At the DFT (r2SCAN) level, La2ON (No. 123) shows an energy of formation of -2.35 eV/atom.

According to DFT (r2SCAN), Ba3Pd4P4 (barium palladium phosphide) (No. 1) has an energy of formation of -0.91 eV/atom.

At the DFT (r2SCAN) level, HfIrSi (hafnium iridium silicide) (No. 62) shows an energy of formation of -1.16 eV/atom.

At the r2SCAN+rVV10 level, Ca2MgH2O2 (No. 139) shows an energy of formation of -1.91 eV/atom.

According to HSE06+D3, GaNbN2 (gallium niobium nitride) (No. 160) has an energy of formation of -0.71 eV/atom.

At the DFT (r2SCAN) level, CsMoO2F3 (No. 74) shows an energy of formation of -2.71 eV/atom.

According to DFT (r2SCAN), intermetallic Sm3Sc3Pd2Au (No. 189) has an energy of formation of -0.62 eV/atom.

At the DFT (r2SCAN) level, NdAg2Si2 (neodymium silver silicide) (No. 139) shows an energy of formation of -0.47 eV/atom.

According to DFT (r2SCAN), ThCo2GaGe (thorium cobalt gallium germanide) (No. 129) has an energy of formation of -0.46 eV/atom.

According to DFT (r2SCAN), MoN2 (molybdenum nitride) (No. 194) has an energy of formation of -0.41 eV/atom.

According to DFT (PBE), TaMoN (tantalum molybdenum nitride) (No. 129) has an energy of formation of -0.76 eV/atom.

According to r2SCAN+rVV10, Cd2I3 (cadmium iodide) (No. 164) has an energy of formation of -0.62 eV/atom.

At the r2SCAN+rVV10 level, RhSbF8 (No. 12) shows an energy of formation of -2.16 eV/atom.

According to DFT (r2SCAN), Mg15Os6Sb2H36 (No. 6) has an energy of formation of -0.41 eV/atom.

According to r2SCAN+rVV10, intermetallic Sr2Th8Co5Ni3 (No. 25) (no spin) has an energy of formation of -0.18 eV/atom.

At the DFT (r2SCAN) level, SrBi2O6 (P-31m) shows an energy of formation of -1.49 eV/atom.

At the DFT (r2SCAN) level, ThFe2Ge2 (thorium iron germanide) (No. 139) shows an energy of formation of -0.42 eV/atom.

At the r2SCAN+rVV10 level, PbMg2I6 (lead magnesium iodide) (No. 164) shows an energy of formation of -0.85 eV/atom.

According to DFT (r2SCAN), intermetallic TmNi4Au (No. 216) has an energy of formation of -0.39 eV/atom.

At the r2SCANh level, Nd4CdS5F4 (No. 129) shows an energy of formation of -3.03 eV/atom.

At the r2SCAN+rVV10 level, Cs2NaHoCl6 (Fm-3m) shows an energy of formation of -2.54 eV/atom.

According to DFT (r2SCAN), YCo2B2C (I4/mmm) has an energy of formation of -0.42 eV/atom.

At the DFT (LDA) level, Cs2CdCl4 (I4/mmm) shows an energy of formation of -1.84 eV/atom. Experiment gives it a formation enthalpy of -1.963 eV/atom (powder, 298.1 K, solution calorimetry).

According to DFT (r2SCAN), LaRu2RhB2 (lanthanum ruthenium rhodium boride) (No. 65) has an energy of formation of -0.57 eV/atom.

According to r2SCAN+rVV10, rhombohedral perovskite BiAlO3 has an energy of formation of -2.34 eV/atom.

At the DFT (r2SCAN) level, CuMgF4 (copper magnesium fluoride) (No. 65) shows an energy of formation of -2.79 eV/atom.

According to r2SCAN+rVV10, Na3ScBr6 (sodium scandium bromide) (No. 5) has an energy of formation of -1.86 eV/atom.

At the DFT (r2SCAN) level, LiSi2N3 (No. 36) shows an energy of formation of -1.32 eV/atom.

According to r2SCAN+rVV10, KCaP (Pnma) has an energy of formation of -0.97 eV/atom.

At the r2SCAN+rVV10 level, intermetallic BaTh3Ir2Pt2 (No. 59) shows an energy of formation of -1.04 eV/atom.

At the DFT (r2SCAN) level, intermetallic EuCuGa3 (No. 107) shows an energy of formation of -0.49 eV/atom.

At the DFT (r2SCAN) level, PrRh3Ge7 (praseodymium rhodium germanide) (No. 100) shows an energy of formation of -0.43 eV/atom.